Computed values

Crystal; Symmetry; System; Method; Result; experiment
orthorhombic Ag2O3; Fdd2; -3% biaxial strain in the (100) plane, other dimensions held; DFT (PBEsol); calculated lowest direct band-gap energy E_dir 0.758 eV; -
tetragonal Bi3O4Cl; P4/mmm; -; r2SCAN meta-GGA; calculated lowest direct band-gap energy E_dir 1.937 eV; -
tetragonal CuGa2AsS2; I-4m2; -1% uniaxial strain along [100]; r2SCAN meta-GGA; calculated lowest direct band-gap energy E_dir 0.410 eV; -
rhombohedral Li4ZnN2; R-3m; -; DD-r²SCANH; calculated lowest direct band-gap energy E_dir 3.726 eV; -
hexagonal LiI; P63/mmc; -; r²SCAN+D3(BJ)-ATM; calculated lowest direct band-gap energy E_dir 4.547 eV; LiI (Fm-3m): band gap 5.9 eV
beta-C2H2O4; -; at 3 GPa; HSE06+D3(BJ); calculated lowest direct band-gap energy E_dir 5.186 eV; -
monoclinic K2LaBiS4; P2/m; -; r²SCAN0; calculated lowest direct band-gap energy E_dir 3.767 eV; -
Al4SiC4; P63mc; +3% uniaxial strain along [1-100]; HSE06 hybrid DFT; "calculated lowest direct band-gap energy E_dir 2.501 eV; energy relative to the unstrained structure 10.20 meV/atom; uniaxial stress (tension positive) 9.640 GPa"; unstrained Al4SiC4 (hexagonal wurtzite-type Al4SiC4, P63mc): smallest direct gap 3.2 eV (phase modulated spectroscopic ellipsometry)
B1 AlN; -; +0.5% biaxial strain in the (001) plane; HSE06 hybrid DFT; calculated lowest direct band-gap energy E_dir 7.207 eV; AlN (F-43m): smallest direct gap 5.93 eV (film, spectroscopic ellipsometry)
trigonal CsPbTlCl6; P312; -; HSE06 hybrid DFT; calculated lowest direct band-gap energy E_dir 3.236 eV; -
Ba2AsPS6; R3; -; DD-PBE0; calculated lowest direct band-gap energy E_dir 3.007 eV; -
monoclinic ScO2; C2/m; +1.5% uniaxial strain along [100]; BLYP; calculated lowest direct band-gap energy E_dir 3.209 eV; -
orthorhombic InTaO4; Cmmm; -; DD-RSH-CAM; calculated lowest direct band-gap energy E_dir 5.113 eV; -
trigonal K2GeH6; P-3m1; -; DD-RSH-CAM; calculated lowest direct band-gap energy E_dir 3.264 eV; -
scheelite-type CaWO4; -; +2% uniaxial strain along [001]; RS-DDH; calculated lowest direct band-gap energy E_dir 6.753 eV; -
cubic Sr2Sn; Fm-3m; at 4 GPa; r²SCANh; calculated lowest direct band-gap energy E_dir 0.932 eV; -